First-principles data

compound; system; experiment; theory; volume [A^3/atom]
hexagonal InN; +3.6% biaxial strain in the (0001) plane; unstrained InN (P63mc): volume = 15.39 Å³/atom (diffraction); GFN1-xTB (tight binding); 18